Q: What does PBE give for lithium cadmium manganese oxide (Li2CdMn3O8) (No. 166) (-1.5% biaxial strain parallel to (11-20))?
A: The computed band-gap energy is 0.82 eV.

Task: estimate the PBE result for L12 AgPt3 (No. 221).
Answer: mean atomic volume 16.0 Å³/atom
Measurements on it find a volume of 14.83 Å³/atom (diffraction).

Task: estimate the r2SCAN+D4 result for InAlPAs (Pmm2).
Answer: computed band-gap energy 1.48 eV

Task: estimate the GW (G₀W₀@PBE) result for GaInAl2N4 (P2/m).
Answer: computed min. direct gap 2.720 eV

Q: What does PBEsol give for calcium titanium oxide (CaTiO3) (No. 99) (remark: doubtful)?
A: The computed min. direct gap is 2.811 eV.
In the lab, CaTiO3 (orthorhombic perovskite, Pnma) shows a smallest direct gap of 3.5 eV (Gamma-Gamma, approximate).

Task: estimate the PBE result for Ba1 Co1 O1 S1 (No. 63) ((100) biaxial strain, ε_∥ = +2%, ε_⊥ = 0).
Answer: average DOS within approximately ±0.2 eV of the Fermi level 0.509 states/eV per atom, spin polarisation near the Fermi level -97.27 %, maximum local spin moment 2.225 Bohr magnetons and average in-plane normal stress (+ tensile, − compressive) 2.830 GPa
As measured, unstrained Ba1 Co1 O1 S1 (orthorhombic, BaZnSO type, Cmcm) has an ordered moment of 2.75 μB (for Co, neutron powder diffraction).

Task: estimate the LDA result for AlBAs2 (R3m) (-1.5% uniaxial strain along [0001]).
Answer: lowest optical phonon frequency at Γ (imaginary shown as negative) 82.77 cm⁻¹

Task: estimate the PBEsol result for LaAlO3 (Imma) (at 2 GPa).
Answer: m_e* 0.61 m_e

Q: What does PBE give for NbSiC2 (P3m1) (on the lattice of TiSiC2)?
A: The average DOS within approximately ±0.2 eV of the Fermi level is 0.198 states/eV per atom.

Q: What does PET-OMAD-S (machine-learned potential) give for Hg6 S3 Se2 Te1 (No. 8)?
A: The lowest optical phonon frequency at Γ (imaginary shown as negative) is 12.33 cm⁻¹.

Task: estimate the PBE+D3(BJ) result for tantalum tungsten sulfide (TaW3S8) (No. 8) (remark: doubtful).
Answer: average DOS within approximately ±0.4 eV of the Fermi level 0.229 states/eV per atom

Q: What does LDA give for O4 S1 Zn2 (No. 13) (+1.5% biaxial strain parallel to (001))?
A: The m_e* is 0.38 m_e.

Task: estimate the MACE-MPA-0 (machine-learned potential) result for intermetallic Fe2Co3Ni3 (No. 99) (uniaxial [001] strain of +0.5%).
Answer: mean atomic volume 11.3 Å³/atom

Task: estimate the RPBE result for Br1 F1 Li1 Rb1 (No. 160).
Answer: m_e* 0.47 m_e

Task: estimate the Stillinger-Weber (force field) result for Cd2Hg2S2TeSe (Pm) (+2.4% uniaxial strain along [001], other dimensions held).
Answer: total energy per atom referenced to zero strain 4.535 meV atom⁻¹ and longitudinal stress in uniaxial tension (+) or compression (−) 2.158 GPa

Q: What does PBE give for intermetallic Li10Pr2Fe (No. 69)?
A: The mean atomic volume is 21.1 Å³/atom.

Task: estimate the r2SCAN result for SnGe (R-3m).
Answer: unit-cell edge length a 4.335 Å, c lattice constant 21.48 Å, calculated density 5.452 g/cm3, avg. NN distance r_NN 2.626 Å, minimum distance from Ge to its nearest neighbors 2.603 Å and longest Ge bond length in the first coordination shell 2.650 Å

Task: estimate the PBE0 result for magnesium scandium yttrium oxide (MgScYO4) (No. 39) (at 6 GPa).
Answer: computed band-gap energy 6.08 eV

Q: What does HSE06 give for cesium molybdenum zinc fluoride (Cs2MoZnF6) (No. 225)?
A: The maximum local spin moment is 1.143 Bohr magnetons.

Q: What does MACE-MPA-0 (machine-learned potential) give for intermetallic InBi (No. 71) (uniaxial [100] strain of +0.5%)?
A: The mean atomic volume is 30.7 Å³/atom.
Experiment gives unstrained InBi (P4/nmm) a volume of 29.88 Å³/atom (diffraction).

Task: estimate the r2SCAN result for Hf3Ti2MoN6 (Pm) (-0.8% biaxial strain in the (010) plane).
Answer: average DOS within approximately ±0.4 eV of the Fermi level 0.365 states/eV per atom, total energy per atom referenced to zero strain 2.457 meV atom⁻¹ and average in-plane normal stress (+ tensile, − compressive) -4.410 GPa

Q: What does rev-vdW-DF2 give for Nb1 Se2 Te2 W1 (No. 156)?
A: The mean atomic volume is 23.7 Å³/atom.

Q: What does GW (G₀W₀@PBE) give for ZrGeO4 (I-4m2)?
A: The computed band-gap energy is 4.88 eV.

Q: What does PBE+U give for thallium vanadium tungsten oxide (TlVW2O8) (No. 74)?
A: The unit-cell edge length a is 7.374 Å, the b-axis lattice constant is 8.304 Å and the c lattice constant is 10.14 Å.

Task: estimate the PBEsol result for RbH8GaN4 (P4/n).
Answer: E_form -0.45 eV atom⁻¹

Task: estimate the PBEsol result for Ge1 O4 Si1 (No. 216) (at 1.5 GPa).
Answer: lowest optical phonon frequency at Γ (imaginary shown as negative) -140.3 cm⁻¹ and ⟨ε_∞⟩ 2.165

Task: estimate the optB88-vdW result for AgAlO2 (Pna21) (at 8 GPa).
Answer: mean atomic volume 12.3 Å³/atom
Measurements on AgAlO2 (Pna21) at ambient pressure find a volume of 12.73 Å³/atom (diffraction).

Q: What does PBE give for Al2 As1 Sb1 (No. 156)?
A: The lowest optical phonon frequency at Γ (imaginary shown as negative) is 56.33 cm⁻¹.

Q: What does optB88-vdW give for hafnium aluminum carbide (Hf3Al3C5) (No. 194) (+2% biaxial strain parallel to (0001))?
A: The computed band-gap energy is 0.00 eV.

Q: What does PBEsol give for magnesium zinc oxide (Mg2ZnO3) (No. 164) (+1% biaxial strain parallel to (0001))?
A: The static dielectric constant κ is 14.7.

Q: What does PET-OMat-S (machine-learned potential) give for an isolated sheet of Ge1 Sb4 Sn1 Te8 (in-plane uniaxial ε = -1.6%, ⊥ shortest lattice translation)?
A: The total energy per atom referenced to zero strain is 0.898 meV atom⁻¹ and the 2D uniaxial stress σ (positive in tension) is -0.760 N/m.

Q: What does rev-vdW-DF2 give for Ge1 S1 (No. 160) (-3% biaxial strain parallel to (0001)) (remark: without LO-TO splitting)?
A: The highest optical phonon frequency at Γ is 235 cm⁻¹.